Computed values

Sn2CGe [P6_3mc], -1.2% biaxial strain in the (10-10) plane / PET-OMat-S (machine-learned potential) (remark: without LO-TO splitting) / top optical phonon 494 cm⁻¹
fluorite calcium difluoride, +3% biaxial strain in the (110) plane / r²SCAN (remark: without LO-TO splitting) / top optical phonon 322 cm⁻¹ [experiment: unstrained CaF2 (fluorite, Fm-3m): highest zone-centre phonon = 323 cm⁻¹ (single crystal, 300 K, Raman spectroscopy)]